Calculated properties

monoclinic In4GaAlN6 [Cm], -1% uniaxial strain along [001] | DFT (PBEsol) | cell parameter a 12.51 angstrom | lattice constant b 3.404 angstrom | unit-cell parameter c 8.055 angstrom | theoretical density 6.404 g cm⁻³ | average distance from each atom to its closest neighbor 2.029 angstrom | shortest center-to-vertex distance in the N coordination polyhedron 1.913 angstrom
trigonal Sn3Pb3Si2 [P3m1] | DFT (r2SCAN) | V/N 33.7 Å^3/atom
Heusler YCu2In [Fm-3m] | DFT (PBEsol) | cell parameter a 6.538 angstrom | theoretical density 7.861 g cm⁻³ | average distance from each atom to its closest neighbor 2.831 angstrom; vs lab value: a = 6.601 Å (diffraction)
orthorhombic tridymite (SiO2) [C2221], +1.5% uniaxial strain along [100] | PBE0 | calculated minimum direct energy gap 7.982 eV; vs lab value: unstrained SiO2 (P42/mnm): optical gap = 8.75 eV (single crystal, 290 K, optical absorption threshold)
triclinic Cd4SnGeSi2N8 [P1] | DFT (PBEsol) | average electron effective mass 0.18 m0
In4Te2SeS, sheet, -0.75% uniaxial strain along a shortest lattice vector | r2SCAN+rVV10 (remark: doubtful) | E_vac − E_CBM 4.21 eV
trigonal Rb5Au3 [P3m1] | PET-OMAD-S (machine-learned potential) (remark: without LO-TO splitting) | ω_max(Γ) 116 cm^-1
cubic Gd3CSb [Pm-3m] | PET-OMat-S (machine-learned potential) | lowest optical-branch frequency at the BZ center (negative for an imaginary mode) 80.99 cm^-1